Simulation summary

With PBEsol, we obtain for a neutral Ge vacancy (next to 4 Ge) in Ge5Si (Cm) (30-atom cell) an average nearest-neighbor outward relaxation at the defect site of -0.362 Å and a maximum host-atom displacement of 0.470 Å.

Calculations on antimony replacing silicon (SbSi) in MnN$_{2}$Si (Pna2$_{1}$, No. 33) (1 in 8) with PET-OMat-S (machine-learned potential) yield a substitution energy E$_{sub}$ of 4.99 eV.

Calculations on Co$_{3}$Cu (Pm-3m, No. 221) with PBE yield a net spin moment of 1.31 Bohr magnetons per atom.

With PBE, we obtain for HfN$_{3}$Ti$_{2}$ (Immm, No. 71) a mean density of states in a window of roughly ±0.4 eV centred on E$_{F}$ of 0.418 states/eV per atom.

Calculations on a MoN$_{2}$Ti(10-10) slab (P-3m1, No. 164) (4.9 Å film) with PBE yield a work function φ of 4.02 eV.

Calculations on a CoTa$_{2}$(101) slab (I4/mcm, No. 140) (3.9 Å film) with PBE yield a nearest-neighbor distance averaged over all atoms of 2.382 Å, a geometric slab thickness excluding atomic radii of 2.067 Å and a separation of the closest pair of atoms of 2.337 Å.

Calculations on a neutral Ti vacancy (site 1 of 2) in Ti3GeO8 (P2/m) (48-atom cell, from the pure elements) with r²SCAN (remark: doubtful: it includes the strain energy of another functional's geometry) yield an E$_{form}$ of 15.87 eV.

Calculations on a CHfTi(010) slab (Cmmm, No. 65) (11.5 Å film) with r²SCAN yield a work function φ of 3.55 eV.

Calculations on a neutral native zirconium interstitial ($\mathrm{Zr_{i}}$) in HfO$_{8}$TiZr$_{2}$ (I-4, No. 82) (24-atom cell) with PBE yield a computed widest DOS gap near the Fermi level E$_{F}$ of 2.151 eV and a computed HOMO-LUMO gap of 0.307 eV.

Calculations on MoS$_{3}$SeW (Cm, No. 8) with PBE+D3(BJ) yield a computed widest DOS gap near the Fermi level E$_{F}$ of 0.795 eV and a computed HOMO-LUMO gap of 0.795 eV.

Calculations on a neutral lead antisite on the sulfur site (PbS) (site 1 of 3) in Pb$_{3}$S$_{5}$Sn$_{2}$ (C2/m, No. 12) (30-atom cell) with r²SCAN yield an average nearest-neighbor outward relaxation at the defect site of 0.085 Å and a maximum host-atom displacement of 0.270 Å.

Calculations on luzonite AlAs$_{4}$Ga$_{3}$ (P-43m, No. 215) with PBE yield a highest phonon frequency at q = 0 for the cell used in the calculation of 342.7 1/cm and an enthalpy of mixing ΔH$_{mix}$ from the F-43m end members GaAs and AlAs of 2.327 meV per atom.

Calculations on Al$_{2}$Sb$_{2}$TiZr (F222, No. 22) with PBE yield a unit-cell edge length a of 5.451 Å, a length of lattice vector b of 9.292 Å and a c-axis length of 9.485 Å.

With r²SCAN+rVV10, we obtain for ZrMoS4 (Pmma) a mean density of states in a window of roughly ±0.4 eV centred on E$_{F}$ of 0.498 states/eV per atom.

Calculations on HfN$_{3}$TiZr (P3m1, No. 156) with r²SCAN yield an enthalpy of formation of -1.90 eV/atom.

With r²SCAN, we obtain for silicon replacing phosphorus (SiP) in CaCd$_{2}$P$_{2}$ (P-3m1, No. 164) (1 in 12) (remark: doubtful) a net spin magnetic moment per cell of 0.011 Bohr magnetons and a largest on-site spin moment of 0.001 Bohr magnetons.

Calculations on Ge2SSe (Pmn21) with HSE06 yield a computed band gap E$_{g}$ of 1.29 eV. Experiment gives Ge2SSe (alloy, Pnma) a band gap of 1.38 eV (polarised absorption and photoreflectance).

With HSE03, we obtain for the (010) surface of In5P2AsSb2 (Cm) (8.7 Å film) an ionization potential (IP) of 5.18 eV.

With LDA, we obtain for a slab model of the (100) surface of Ge$_{2}$MoSi$_{2}$W (about 8 Å thick (on the ordered crystal's own axes), with Sn for the outermost Ge) a mean density of states in a window of roughly ±0.2 eV centred on E$_{F}$ of 0.584 states/eV per atom.

With HSE06+D3(BJ), we obtain for Bi$_{2}$O$_{2}$S (I4/mmm, No. 139) a computed E$_{g}$^dir of 2.310 eV.

Calculations on a neutral Te-on-Bi antisite in a sheet of BiSbTe3 (20-atom cell) with LAK yield a computed widest DOS gap near the Fermi level E$_{F}$ of 0.336 eV and a computed HOMO-LUMO gap of 0.000 eV.

With r²SCAN+rVV10, we obtain for the (110) surface of B2 TiRu (Pm-3m) (8.6 Å film) a work function φ of 4.74 eV.

With RPBE, we obtain for a RuSeTe(100) slab (Pmn2$_{1}$, No. 31) (5.9 Å film) (remark: doubtful: it includes the strain energy of another functional's geometry) an E$_{surf}$ of 1.01 J/m2.

With PBE, we obtain for vanadium replacing titanium (next to 4 C and 2 N) in C$_{2}$N$_{3}$Ti$_{5}$ (C2/m, No. 12) (1 in 15) a substitution energy E$_{sub}$ of 1.05 eV.

Calculations on TaNb (Cmme) with AM05 yield an atomic volume of 17.6 Å³ per atom.

With PBE+D3(BJ), we obtain for HfTe$_{3}$ (P2$_{1}$/m, No. 11) a mean density of states in a window of roughly ±0.2 eV centred on E$_{F}$ of 0.331 states/eV per atom.

Calculations on a neutral tungsten vacancy defect (VW) (next to 4 S and 2 Se) in a sheet of S$_{5}$SeW$_{3}$ (27-atom cell) with PBEsol (remark: doubtful: the moment doesn't fit the electron count, so bands are partly filled on this k-mesh) yield a computed widest DOS gap near the Fermi level E$_{F}$ of 0.896 eV and a computed HOMO-LUMO gap of 0.000 eV.

With PBEsol, we obtain for a slab model of the (100) surface of CoRh (about 8 Å thick ({0001} on the underlying hexagonal axes)) a work function φ of 5.19 eV.

Calculations on a neutral C vacancy (site 3 of 3) in Si7C3 (Cm) (30-atom cell, Si-rich) with PET-OMAD-S (machine-learned potential) yield an E$_{form}$ of -0.87 eV.

Calculations on a neutral carbon vacancy defect (VC) (next to 3 Mo and 3 W) in C$_{3}$MoW$_{2}$ (P-6m2, No. 187) (24-atom cell) with r²SCAN yield a mean density of states in a window of roughly ±0.4 eV centred on E$_{F}$ of 0.281 states/eV per atom.

Calculations on the (10-10) surface of LuSc2N3 (P-3m1) (8.4 Å film) with PBE yield a mean density of states in a window of roughly ±0.2 eV centred on E$_{F}$ of 0.281 states/eV per atom.

With PBEsol, we obtain for antimony replacing lead (SbPb) in cotunnite (Cl$_{2}$Pb) (12.5% Sb) a net spin magnetic moment per cell of 1 Bohr magnetons and a largest on-site spin moment of 0.312 Bohr magnetons.